CsHgBr₃ [P6₃mc, #186]; PET-OMat-S+D3(BJ) (machine-learned potential); energy per atom referenced to the Pm-3m structure: -4.02 meV/atom
HfGeTi2O8 [P2], +2.4% biaxial strain in the (001) plane; GLLB-SC; computed minimum vertical band gap: 4.791 eV
EuMnSe₂ [Pnma, #62]; PBE+U; a: 15.69 angstrom; b: 4.309 angstrom; c: 6.913 angstrom
TaNb3Co8 [R3m], +2% biaxial strain in the (0001) plane; DFT-PBE; net spin moment: 0.20 μB/atom
CaCd₂As₂ [P-3m1, #164]; LAK; computed minimum vertical band gap: 0.991 eV
Mg₃Se₂S [Cmc2₁, #36], +1% isotropic strain within the (010) plane; HSE06@PBE; computed E_gap: 3.79 eV
TlPbI3 [Pm-3m]; LDA (VWN); computed minimum vertical band gap: 1.065 eV; vs lab value: TlPbI3 (Cmcm): band gap 2.3 eV
Ge3C [P3m1]; DFT-PBE; formation enthalpy: 0.59 eV per atom
cubic perovskite SrZrO₃; DFT-PBE; computed minimum vertical band gap: 3.604 eV
W₃MoO₁₂ [Pmm2, #25], +2.4% [010] uniaxial strain, lateral dimensions fixed; DFT-PBE (remark: doubtful); conduction-band effective mass: 0.24 m₀
Co₂HfSi₂ [I4/mmm, #139], under 16 GPa pressure; DFT-PBE; atomic volume: 12.5 Å^3/atom
FeGa₂Te₄ [P-42m, #111]; MACE-MPA-0 (machine-learned potential); elastic tensor component C44: 24.97 GPa; Poisson's ratio from the Hill-averaged bulk and shear moduli: 0.277; vL (polycrystal): 3.283 km/s; polycrystalline transverse sound velocity: 1.824 km/s; Debye temperature derived from elastic moduli: 192.1 K
K₂PtF₆ [P-3m1, #164]; DFT-PBEsol; a: 5.782 angstrom; c: 4.602 angstrom; calculated density: 4.827 g/cm3; mean nearest-neighbour distance: 2.146 angstrom; vs lab value: a = 5.76, c = 4.64 Å (trigonal)
wurtzite GaAs; DFT (LDA); minimum optical phonon frequency ω_min at the Γ point (imaginary modes negative): 56.67 cm⁻¹
CaMg₄Y [F-43m, #216]; DFT (r2SCAN); formation enthalpy: -0.11 eV per atom
TiMoAl₂ [P4/mmm, #123]; PW91; computed E_gap: 0.00 eV
MnFe₃PdNi₃ [P4mm, #99], uniaxial strain ∥ [110]: -1%; DFT-PBE; net spin moment: 1.76 μB/atom
PbSb2O6-type SrSb₂O₆ [P-31m, #162], +1.5% isotropic strain within the (0001) plane; PBE+D3(BJ); atomic volume: 15.2 Å^3/atom; vs lab value: unstrained SrSb2O6 (P-31m): volume 14.35 Å³/atom (294 K, diffraction)
Ga₅P₂As₃ [Cm, #8], uniaxial strain ∥ [100]: +1.5%; HSE06@PBE; computed E_gap: 1.67 eV; vs lab value: unstrained GaAs0.6P0.4 (alloy, F-43m): band gap 1.91 eV (300 K)
SnPbSi2Ge4 [Fmm2], -3% biaxial strain in the (001) plane; DFT-PBEsol; density of electronic states g(E) within roughly 0.2 eV on either side of the Fermi level: 0.058 states/eV per atom; ΔE vs. the undeformed cell: 16.02 meV/atom; half-trace of the in-plane stress tensor (compression negative): -3.433 GPa
low cristobalite (SiO₂); CHGNet 0.3.0 (machine-learned potential); atomic volume: 15.5 Å^3/atom; vs lab value: volume 14.40 Å³/atom (338 K, diffraction)
SnBiSbS₄ [I-4m2, #119]; PET-OMAD-S+D3(BJ) (machine-learned potential); atomic volume: 23.8 Å^3/atom
LaMgBiSb [P4/nmm, #129]; DFT-PBE; atomic volume: 29.3 Å^3/atom
Zn3CTe [Pmmm]; MACE-MPA-0 (machine-learned potential); bulk modulus B0: 58 GPa
Pt₃NiSi₄ [Pmc2₁, #26], +1.5% isotropic strain within the (001) plane; DFT-PBE; largest Ni–ligand distance in the first coordination shell: 2.959 angstrom; (001) out-of-plane strain: -1.526 %
In2Al3As5 [R3m], +1% biaxial strain in the (0001) plane; DFT (LDA); computed E_gap: 0.51 eV
Rh₅B₄ [P6₃/mmc, #194], uniaxial strain ∥ [11-20]: -1%; DFT-PBEsol; a: 3.309 angstrom; c: 20.23 angstrom; calculated density: 9.712 g/cm3; mean nearest-neighbour distance: 2.112 angstrom; minimum first-shell distance around Rh: 2.061 angstrom; largest Rh–ligand distance in the first coordination shell: 2.285 angstrom; vs lab value: unstrained Rh5B4 (hexagonal, P63/mmc): a = 3.306, c = 20.394 Å, density 9.6 g/cm³ (theoretical density)
ferruccite (NaBF4) [Cmcm]; DFT-PBE; minimum optical phonon frequency ω_min at the Γ point (imaginary modes negative): 43.11 cm⁻¹; orientationally averaged electronic relative permittivity εr,∞: 1.748; directionally averaged long-wavelength refractive index: 1.322; vs lab value: refractive index 1.3068 (at 589 nm, greatest principal value, optical mineralogy)
anti-CdCl2-type Cs₂O, +2.4% biaxial strain in (0001), no Poisson relaxation; r2SCAN+D3(BJ); minimum optical phonon frequency ω_min at the Γ point (imaginary modes negative): 51.81 cm⁻¹; orientationally averaged electronic relative permittivity εr,∞: 3.977; directionally averaged long-wavelength refractive index: 1.994
PbGe₂SiO₈ [Cmm2, #35], using the WGe₂SiO₈ cell parameters; DFT-PBE; computed minimum vertical band gap: 1.195 eV
HfVTi₂O₈ [Cmm2, #35], -0.5% isotropic strain within the (100) plane; DFT-PBEsol; atomic volume: 10.7 Å^3/atom
HfVO₄ [Cmmm, #65]; BLYP; density of electronic states g(E) within roughly 0.2 eV on either side of the Fermi level: 0.445 states/eV per atom; spin polarization ratio near the Fermi energy: 100 %; maximum atom-resolved spin moment: 1.040 μB